Simulation summary

Task: estimate the PBEsol result for Pt$_{5}$ScSi [P4/mmm, No. 123].
Answer: lowest optical phonon at the zone centre (negative if imaginary) 83.22 cm⁻¹, resistivity from phonons at 300 K (in the basal plane) 10.03 μΩ cm, resistivity from phonons at 300 K (along c) 15.05 μΩ cm, electron-phonon coupling constant λ 0.185 and electrons' mean free path at 300 K 18.25 nm

Q: What does SG4 give for cubic ZrBaO$_{3}$ (shear strain of +4.5% between the [110] and [001] directions)?
A: The lowest optical phonon at the zone centre (negative if imaginary) is 69.81 cm⁻¹, the mean electronic relative permittivity is 4.949 and the long-wavelength refractive index (mean over directions) is 2.225.
Measurements on unstrained ZrBaO3 (Pm-3m) find an electronic permittivity of 4.

Q: What does MACE-MPA-0 (machine-learned potential) give for LiKO [R3m]?
A: The lowest optical phonon at the zone centre (negative if imaginary) is 155.4 cm⁻¹.

Task: estimate the PBEsol result for Hf2Pb [I4/mmm].
Answer: lowest optical phonon at the zone centre (negative if imaginary) 121.2 cm⁻¹

Task: estimate the PBEsol result for wurtzite BN (biaxially strained by +0.5% in the (11$\bar{2}$0) plane).
Answer: lowest optical phonon at the zone centre (negative if imaginary) 466.9 cm⁻¹, mean lattice thermal conductivity at 300 K 672.9 W/(m K), lattice thermal conductivity across the c axis at 300 K 691.6 W/(m K), lattice thermal conductivity along the c axis at 300 K 635.4 W/(m K) and mean lattice thermal conductivity at 300 K with a single isotope of each element 1266 W/(m K)
In the lab, unstrained BN (P63/mmc) shows a thermal conductivity of 420 W/(m K) (in the basal plane, 295 K, time-domain thermoreflectance). In the lab, unstrained BN (cubic, F-43m) shows a thermal conductivity of 6 W/(cm K) (300 K). In the lab, unstrained BN (hexagonal, P63/mmc) shows a thermal conductivity of 1.7 W/(m K) (polycrystal, along c, 298 K, pyrolytic BN, textured).

Task: estimate the HSE06 result for TaBiCaBaO$_{6}$ [Cm, No. 8] (at the lattice parameters of BaSrBiTaO$_{6}$).
Answer: lowest optical phonon at the zone centre (negative if imaginary) -60.32 cm⁻¹

Q: What does PBEsol give for hexagonal beta-CuCNS (+1% biaxial (10$\bar{1}$0) strain at constant perpendicular cell length)?
A: The lowest optical phonon at the zone centre (negative if imaginary) is 35.16 cm⁻¹, the mean electronic relative permittivity is 4.970 and the long-wavelength refractive index (mean over directions) is 2.229.

Task: estimate the MACE-MPA-0 (machine-learned potential) result for Ti2Pd3Ag [P4mm].
Answer: lowest optical phonon at the zone centre (negative if imaginary) 84.04 cm⁻¹

Q: What does r2SCAN give for InAlRaTe$_{4}$ [I222, No. 23] (uniaxially strained by +2.4% along [100], zero transverse strain)?
A: The lowest optical phonon at the zone centre (negative if imaginary) is 26.53 cm⁻¹.

Q: What does HSE06 give for La2Rh [R-3m] (-0.8% biaxial strain in the (0001) plane)?
A: The lowest optical phonon at the zone centre (negative if imaginary) is 68.05 cm⁻¹.

Task: estimate the r2SCAN result for CsIO$_{3}$ [R3m, No. 160] (at the lattice parameters of RbIO$_{3}$).
Answer: lowest optical phonon at the zone centre (negative if imaginary) 96.42 cm⁻¹

Task: estimate the rVV10 result for ZrSn3S7Se [P3m1] (+1.12% shear strain between [11-20] and [1-100]).
Answer: lowest optical phonon at the zone centre (negative if imaginary) 18.94 cm⁻¹

Q: What does HSE06 give for SnAu$_{2}$Ti [P4/mmm, No. 123]?
A: The lowest optical phonon at the zone centre (negative if imaginary) is 29.73 cm⁻¹.

Q: What does MACE-MPA-0 (machine-learned potential) give for NbVZrN$_{3}$ [P3m1, No. 156]?
A: The lowest optical phonon at the zone centre (negative if imaginary) is 97.74 cm⁻¹.

Q: What does HSE06 give for BaLaKF$_{6}$ [P3, No. 143]?
A: The lowest optical phonon at the zone centre (negative if imaginary) is 29.56 cm⁻¹.

Q: What does PET-OMAD-S (machine-learned potential) give for Cu$_{4}$PtMg [F$\bar{4}$3m, No. 216]?
A: The lowest optical phonon at the zone centre (negative if imaginary) is 77.95 cm⁻¹.